Calculated properties

ScInAlN3 (space group P3m1), +1.8% shear strain between [1-100] and [0001] by PBE -> average electron effective mass 0.48 mₑ
CaNb2O6 (space group P42/mnm, tetragonal), -2.4% biaxial strain in the (001) plane by PBEsol -> hole effective mass (harmonic mean over directions) 2.192 mₑ, strain-induced change in total energy 15.06 meV per atom, half-trace of the in-plane stress tensor (compression negative) -7.864 GPa
ScTaO4 (space group Cmmm, orthorhombic) by MACE-MPA-0 (machine-learned potential) -> bulk modulus B 187 GPa
Mn3Ni3AsP2 (space group P-6, hexagonal), -1.2% biaxial strain in the (0001) plane by PBEsol -> magnetization M 0.76 μB/atom
Al3BSb2As2 (space group Pmm2, orthorhombic) by PBEsol (remark: doubtful) -> isotropic shear modulus μ (Hill approximation) 35.82 GPa, Hill Young's modulus EH 91.74 GPa, ν (Hill average) 0.281, Vickers hardness (empirical model) 5.409 GPa, speed of sound (longitudinal, polycrystalline) 5.212 km s⁻¹, transverse acoustic velocity vT in polycrystalline form 2.879 km s⁻¹
Bi2Te3 (space group R-3m) by PBE+D4 (remark: without LO-TO splitting) -> highest optical phonon frequency at Γ 142 cm-1; vs experimental value: highest zone-centre phonon = 134 cm⁻¹ (single crystal, 298 K, A1g Raman mode, bulk, Raman spectroscopy)
LaLuO3 (space group P3m1, trigonal), -2.4% biaxial strain in the (0001) plane by HSE06@PBE -> theoretical bandgap energy 6.04 eV; vs experimental value: LaLuO3 (Pnma): optical gap = 5.6 eV (at an unstated temperature, on a single crystal)
LiTaO3 (space group R-3c) by PBE0@PBE -> theoretical direct gap Eg,dir 5.864 eV; vs experimental value: LiTaO3 (R3c): smallest direct gap = 4.9 eV (298 K)
ordered Hf0.75Zr0.25O2 (space group Amm2, orthorhombic), +1% uniaxial strain along [001] by PET-OMAD-S (machine-learned potential) -> cell volume per atom 11.0 Å³/atom
Al3Sn (space group Pm-3n, cubic) by MACE-MPA-0 (machine-learned potential) -> ΔEf 0.21 eV/atom
RuGe (space group P63/mmc, hexagonal), started as NiAs type by PBE (remark: doubtful) -> average vF 1.910 10⁵ m/s
Al2CO (space group P-6m2, hexagonal) by PBE -> theoretical density 3.182 g cm⁻³, average distance from each atom to its closest neighbor 2.006 Å, a-axis lattice constant 3.475 Å, unit-cell edge length c 4.091 Å, avg. NN distance at the Al site (4 neighbors) 2.016 Å; vs experimental value: Al2CO (wurtzite, P63mc): density = 3.09 g/cm³ (X-ray density)
ordered Ga0.5Al0.5N (space group P3m1, trigonal) by PBEsol -> lowest optical phonon frequency at Γ (imaginary shown as negative) 181.2 cm-1, average ε∞ 5.129, polarization-averaged long-wavelength refractive index 2.265, Δn (ne − no) 0.038; vs experimental value: Ga0.5Al0.5N (alloy, P63mc): electronic permittivity = 4.4 (film, in the basal plane, infrared ellipsometry)
ordered Ta0.5Nb0.5As0.5P0.5 (space group Imm2, orthorhombic), -2.4% biaxial strain in the (010) plane by LAK -> density of states N(E) averaged over approximately EF ± 0.2 eV 0.125 states/eV per atom, strain-induced change in total energy 18.11 meV per atom, half-trace of the in-plane stress tensor (compression negative) -7.316 GPa
HfS2, 2D form by r2SCAN -> lowest optical phonon frequency at Γ (imaginary shown as negative) 153.2 cm-1
GaAlO3 (space group R32, rhombohedral), on the lattice of InAlO3 by LDA -> average electron effective mass 0.25 mₑ
Hg2CuP (space group Cmcm) by PBEsol -> theoretical density 10.89 g cm⁻³, average distance from each atom to its closest neighbor 2.487 Å, a-axis lattice constant 9.022 Å, b 5.491 Å, unit-cell edge length c 6.102 Å, avg. NN distance at the Hg site (13 neighbors) 3.153 Å
Ga3B2P3Sb2 (space group R3m, rhombohedral), at 4 GPa by PET-OMAD-S (machine-learned potential) -> cell volume per atom 18.3 Å³/atom
MoSeTe (space group P-6m2, hexagonal), +1% biaxial strain in the (0001) plane by rSCAN -> theoretical bandgap energy 0.46 eV
TiMo3S7Se (space group P3m1, trigonal) by PBE+D3(BJ) -> cell volume per atom 17.8 Å³/atom
Si7C (space group P3m1, trigonal), +0.8% uniaxial strain along [11-20] by PET-MAD-S 1.6 (machine-learned potential) -> cell volume per atom 17.7 Å³/atom
CaZrO2F2 (space group R3m, rhombohedral) by WC -> theoretical direct gap Eg,dir 4.153 eV
In3GaN4 (space group Pm) by PBE -> theoretical bandgap energy 0.00 eV
ordered Li3SCl0.5I0.5 (space group P4/mmm, tetragonal) by PBE (remark: without LO-TO splitting) -> highest optical phonon frequency at Γ 580 cm-1
Ba2Sb (space group I4/mmm, tetragonal), +5.4% shear strain between [110] and [001] by WC -> density of states N(E) averaged over approximately EF ± 0.2 eV 0.600 states/eV per atom
PbGe2Te3 (space group P-3m1, trigonal), +0.5% biaxial strain in the (0001) plane by PBEsol -> theoretical direct gap Eg,dir 0.479 eV
cubic BaTiO3 (space group Pm-3m) by SCAN -> ΔEf -3.44 eV/atom; vs experimental value: BaTiO3 (P4mm): formation enthalpy = -1660 kJ/mol (298 K, Barin's thermochemical tables)
InS, 2D form, +0.75% uniaxial strain in its plane, at right angles to a shortest lattice vector by LDA (remark: doubtful) -> hole effective mass (harmonic mean over directions) 3.366 mₑ
YSb (space group Fm-3m, cubic), on the lattice of YAs by LDA -> theoretical bandgap energy 0.00 eV
YSc2GaN4 (space group I4/mmm) by PBEsol -> lowest optical phonon frequency at Γ (imaginary shown as negative) -153.2 cm-1
gupeiite (Fe3Si), at 20 GPa by PBE -> a-axis lattice constant 5.452 Å, theoretical density 8.017 g cm⁻³, average distance from each atom to its closest neighbor 2.361 Å, minimum first-shell distance around Si 2.361 Å, longest Si bond length in the first coordination shell 2.361 Å, relative change in volume ΔV/V0 -7.713 %; vs experimental value: Fe3Si (D03, Fm-3m) at ambient pressure: a = 5.662 Å (XRD); Fe3Si (D0_3, Fm-3m) at ambient pressure: density = 7.25 g/cm³ (from lattice parameters)
Ga4N3Cl3, sheet, -1% uniaxial strain along a shortest lattice vector by LDA -> average electron effective mass 0.38 mₑ